Crystal  Space group  Case  Theory  Remark  Result  expt.
FrAu2CuSe2  C2/m, #12  -  DFT (r2SCAN)  -  hole effective mass (harmonic mean over directions) 0.503 m_e  -
Hg2Pd3  C2/m, #12  -  HISS  -  electronic DOS in a window of about ±0.2 eV centered on the Fermi energy 0.293 states/eV per atom  -
GeSnS2Te2  P3m1, #156  on the lattice of TiSnS2Te2  rVV10  -  electronic DOS in a window of about ±0.2 eV centered on the Fermi energy 0.565 states/eV per atom  -
Ge4RuP4  P1  -  PET-MAD-S 1.6 (machine-learned potential)  without LO-TO splitting  highest phonon wavenumber at q = 0 (without LO–TO splitting) 381 cm⁻¹  -
ordered PbSe0.6Te0.4  Immm, #71  at 4 GPa  MACE-MPA-0 (machine-learned potential)  -  lowest optical phonon frequency at Γ (imaginary shown as negative) 22.44 cm⁻¹  -
BaPtSi3  I4mm, #107  -  LDA (VWN)  -  calculated E_gap 0.00 eV  band gap 0 eV (a metal, no gap)
BaWO3  Pm-3m, #221  -  PET-OMAD-S (machine-learned potential)  -  atomic volume 13.1 Å³/atom  -
Hg3Zn5S5Se3  P3m1, #156  -  DFT (PBEsol)  -  enthalpy of formation -0.52 eV atom⁻¹  -
stannite Cu2ZnGeTe4  -  -4.5% uniaxial strain along [110]  DFT (PBEsol)  -  atomic volume 26.1 Å³/atom  -
BaSr2CaTe4  Cmmm, #65  -  TASK  -  hole effective mass (harmonic mean over directions) 0.444 m_e  -
HfRuPdGa  I-4m2, #119  -  DFT (PBEsol)  -  θD from elastic constants 328.1 K  -
ordered AlAs0.75Sb0.25  P-4m2, #115  -  GFN1-xTB (tight binding)  without LO-TO splitting  highest phonon wavenumber at q = 0 (without LO–TO splitting) 384 cm⁻¹  -
Ca5Se4Te  I4/m  -1% biaxial strain in the (001) plane  r²SCAN+D3(BJ)-ATM  -  calculated E_gap 2.27 eV  -
Sc2Pb  P63/mmc, #194  on the lattice of Sc2Sn  DFT (r2SCAN)  -  lowest optical phonon frequency at Γ (imaginary shown as negative) 60.95 cm⁻¹  -
Zr2PtH2  I4/mmm  -  revTPSS  doubtful: it includes the strain energy of another functional's geometry  enthalpy of formation -0.73 eV atom⁻¹  -
Nb2V3Al  R-3m, #166  -  r²SCAN+D3(BJ)  -  atomic volume 14.9 Å³/atom  -